First-principles data

When tetragonal Pt3Co2Si10 (I4/mmm, tetragonal) ((001) biaxial strain, ε = -1.2%) is calculated with DFT-PBEsol, the density of states N(E) averaged over approximately EF ± 0.4 eV is 0.182 states/eV per atom, the strain energy Es is 2.189 meV per atom and the average in-plane normal stress (+ tensile, − compressive) is -2.026 GPa.
When monoclinic Zn4CdMgO6 (P2/m, monoclinic) is calculated with DFT-PBEsol (remark: doubtful), the static dielectric constant is 24.9.
When cubic Zn2CoTi (Fm-3m, cubic) (in the TiPdZn2 lattice) is calculated with DFT-r2SCAN, the theoretical VBM–CBM gap is 0.00 eV.
When tetragonal CoFe6Mn (P4/mmm, tetragonal) is calculated with DFT-PBE, the magnetic moment per atom is 2.04 μ_B/atom.
When hexagonal Cu2PBr (P-6m2, hexagonal) is calculated with DFT (LDA) (remark: doubtful: it includes the strain energy of another functional's geometry), the E_form is 0.10 eV per atom.
We ran MACE-MPA-0 (machine-learned potential) on tetragonal FeSb2 (I4/mcm, tetragonal) (ε_[001] = +1%, uniaxial) and found that its strain energy Es is 0.563 meV per atom and its axial stress under uniaxial loading (tensile positive) is 0.922 GPa.
We ran DFT-PBEsol on monoclinic Fe2Mn (C2/m, monoclinic) (ε_[001] = +1.2%, uniaxial) and found that its first-shell Mn bond distance (max.) is 2.491 Å and its ⟨ε⊥⟩ is -0.253 %.
When NiPt (P-6m2) is calculated with EAM (force field), the mean atomic volume is 12.5 Å³/atom.
We ran DFT-r2SCAN on tetragonal Ru2TiTa (P4/mmm, tetragonal) (remark: doubtful) and found that its density of states N(E) averaged over approximately EF ± 0.2 eV is 0.793 states/eV per atom.
We ran DFT-PBEsol on rhombohedral NiO (R-3m, rhombohedral) (ε_[0001] = +2.4%, uniaxial) and found that its ⟨ε⊥⟩ is -0.908 %.
When hexagonal HfSi2C3 (P63mc, hexagonal) is calculated with GLLB-SC, the effective mass of electrons is 0.97 m₀.
When orthorhombic NbBiPb2O6 (Pmm2, orthorhombic) is calculated with DFT-PBE, the effective mass of electrons is 0.58 m₀.
When shandite-type Sn2Ni3S2 ((11-20) biaxial strain, ε = +1%) is calculated with DFT-PBEsol, the εzz (z normal to the (11-20) plane) is -0.929 %.
When tetragonal NbTiO4 (I-4m2, tetragonal) is calculated with MACE-MPA-0 (machine-learned potential), the mean atomic volume is 12.5 Å³/atom.
When orthorhombic VNbN2 (Pmm2, orthorhombic) ((001) biaxial strain, ε = +1.6%) is calculated with AM05, the density of states N(E) averaged over approximately EF ± 0.2 eV is 0.129 states/eV per atom.
When WMoS4 (P-6m2) is calculated with GFN1-xTB (tight binding) (remark: doubtful: it relaxed to a cell whose proportions differ from the given one's by over 8%), the mean atomic volume is 17.3 Å³/atom.
We ran DFT-PBE on orthorhombic NbRuO4 (Cmmm, orthorhombic) (under +6.75% shear between [100] and [001]) and found that its average nearest-neighbour interatomic distance is 2.008 Å, its d_min(Nb–first shell) is 2.009 Å and its first-shell Nb bond distance (max.) is 2.018 Å.
We ran DFT-PBE on rhombohedral SnBaF6 (R-3, rhombohedral) (remark: doubtful) and found that its hole eff. mass (directional harmonic avg.) is 6.782 m₀.
We ran DFT-PBEsol on tetragonal Al7Ni (I4/mmm, tetragonal) ((001) biaxial strain, ε = +1.2%) and found that its density of states N(E) averaged over approximately EF ± 0.2 eV is 0.322 states/eV per atom and its average in-plane normal stress (+ tensile, − compressive) is 2.678 GPa.
When hexagonal ZnHgTe2 (P63mc, hexagonal) is calculated with DFT-PBE, the a-axis length is 4.533 Å, the lattice parameter c is 14.88 Å, the mass density is 6.534 g cm⁻³ and the average nearest-neighbour interatomic distance is 2.731 Å.
When NaYZr2O6 (Amm2) is calculated with DFT (LDA) (remark: doubtful: it includes the strain energy of another functional's geometry), the E_form is -3.51 eV per atom.
When tetragonal PdNi (P4/nmm, tetragonal) is calculated with EAM (force field), the lowest optical phonon frequency at Γ (imaginary shown as negative) is 105.2 cm-1.
When tetragonal Zn4CdTe5 (I-4m2, tetragonal) is calculated with DFT-PBEsol, the theoretical VBM–CBM gap is 1.04 eV.
When monoclinic ZnMg5SSe5 (Pm, monoclinic) is calculated with PET-OMat-S (machine-learned potential), the lowest optical phonon frequency at Γ (imaginary shown as negative) is 45.88 cm-1.
We ran GFN1-xTB (tight binding) on CuPt-ordered AlInP2 (R3m, rhombohedral) (ε_[11-20] = +0.75%, uniaxial) and found that its mean atomic volume is 23.9 Å³/atom.
We ran DFT-PBEsol on cubic ZnNi3 (Pm-3m, cubic) (in the Ni3Si lattice) and found that its density of states N(E) averaged over approximately EF ± 0.2 eV is 1.017 states/eV per atom, its avg. Fermi velocity vF is 2.502 10⁵ m/s, its near-EF spin polarization is -36.32 %, its polycrystalline shear modulus in the Voigt-Reuss-Hill approximation is 87.40 GPa, its VRH-averaged elastic modulus E is 235.0 GPa and its elastic stiffness constant C11 is 306.5 GPa.
When hexagonal Al2CO (P-6m2, hexagonal) (at p = 6 GPa) is calculated with DFT (LDA), the mean atomic volume is 9.8 Å³/atom.
We ran revTPSS on orthorhombic NiCo2VSi2 (Pmc21, orthorhombic) and found that its magnetic moment per atom is 0.37 μ_B/atom.
When Nb2Mo3Co3 (Amm2) is calculated with DFT-PBEsol (remark: doubtful: it includes the strain energy of another functional's geometry), the E_form is 0.17 eV per atom.
We ran PET-OMat-S (machine-learned potential) on beta-Si3N4 (P63/m) (-1% uniaxial strain along [1-100]) and found that its mean atomic volume is 10.6 Å³/atom. Measurements on unstrained Si3N4 (P63/m) find a volume of 10.39 Å³/atom (200 K, diffraction).
When PtAgCuAl (Pmmm) is calculated with DFT-PBE, the mean atomic volume is 14.9 Å³/atom.
We ran GFN1-xTB (tight binding) on monoclinic Ti3HfO8 (C2/m, monoclinic) (ε_[001] = +0.8%, uniaxial) (remark: doubtful) and found that its effective mass of electrons is 1.31 m₀.